First-principles data

KRhSb (space group P4/nmm); r2SCAN; volume 31.9 Å³ per atom
SnRu<sub>2</sub>Se<sub>2</sub>I<sub>4</sub> (space group C2/m); r2SCAN; volume 29.9 Å³ per atom
Li<sub>2</sub>CrO<sub>3</sub> (space group P-1); r²SCAN+U; volume 9.7 Å³ per atom
CsCuZnF<sub>6</sub> (space group Imma); PBE; volume 15.9 Å³ per atom
Pd<sub>6</sub>As<sub>2</sub>Se<sub>11</sub> (space group P1); r2SCAN; volume 25.8 Å³ per atom
NaAgF<sub>3</sub> (space group C2/c); r2SCAN; volume 14.0 Å³ per atom
GdPdSb (space group P63mc); PBE; volume 23.2 Å³ per atom
ThCo<sub>3</sub>Cu<sub>2</sub> (space group R3m); r2SCAN; volume 14.7 Å³ per atom
CsSbTeSe (space group Pm); r²SCAN+rVV10; volume 39.2 Å³ per atom
Na<sub>4</sub>SiO<sub>4</sub> (space group P4<sub>2</sub>/nmc); r2SCAN; volume 12.1 Å³ per atom [experiment: Na4SiO4 (P-1): volume 12.71 Å³/atom (diffraction)]
Pd6TlBi (space group P4/mmm); r2SCAN; volume 16.8 Å³ per atom
LiBaAcTe<sub>3</sub> (space group Cmcm); PBE; volume 37.1 Å³ per atom
GdPd<sub>6</sub>In (space group Fm-3m); r2SCAN; volume 16.7 Å³ per atom
Ruddlesden-Popper Ba<sub>2</sub>PbO<sub>4</sub> (space group I4/mmm); r²SCAN+rVV10; volume 17.5 Å³ per atom [experiment: volume 17.53 Å³/atom (diffraction)]
NiSnF<sub>6</sub> (space group R-3); PBE; volume 14.1 Å³ per atom [experiment: volume 13.18 Å³/atom (diffraction)]
BaMnPF (space group P4/nmm); r²SCAN+rVV10; volume 20.3 Å³ per atom [experiment: volume 20.75 Å³/atom (293 K, diffraction)]
CaPtGe (space group Pnma); PBE; volume 20.1 Å³ per atom [experiment: volume 19.59 Å³/atom (diffraction)]
KTaS2 (space group P63/mmc); r2SCAN; volume 19.8 Å³ per atom
Be<sub>2</sub>InF<sub>7</sub> (space group C2/m); r2SCAN; volume 16.3 Å³ per atom
Mn<sub>3</sub>Se<sub>2</sub>S (space group Cmcm); r²SCAN+rVV10; volume 18.6 Å³ per atom
LiC<sub>2</sub>O<sub>2</sub> (space group C2/m); r2SCAN; volume 11.0 Å³ per atom
Ba<sub>2</sub>FeO<sub>3</sub>Br (space group P4/nmm); r²SCAN+U; volume 19.1 Å³ per atom
YPt3Ga2 (space group P6/mmm); r2SCAN; volume 17.6 Å³ per atom
Lu<sub>2</sub>PdSe<sub>4</sub> (space group P2<sub>1</sub>/c), NM calculation; r²SCAN+rVV10; volume 21.8 Å³ per atom
YMnIn (space group Imma); r2SCAN; volume 22.7 Å³ per atom
BaLa4ON4 (space group Imm2); r2SCAN; volume 19.3 Å³ per atom
Cs<sub>2</sub>Ta<sub>4</sub>O<sub>11</sub> (space group P3m1); r2SCAN; volume 14.9 Å³ per atom
Sr3Co2O6 (space group C2/c); r²SCAN+U; volume 13.6 Å³ per atom
LaPtSi (space group P6<sub>3</sub>/mmc); PBE; volume 22.5 Å³ per atom
Ba<sub>2</sub>SrMoO<sub>6</sub> (space group Fm-3m); r2SCAN; volume 15.9 Å³ per atom
CaBiO<sub>2</sub>Br (space group I4mm); r²SCAN+rVV10; volume 19.3 Å³ per atom
Rb<sub>2</sub>RaSiS<sub>4</sub> (space group I-42m); r²SCAN+rVV10; volume 29.1 Å³ per atom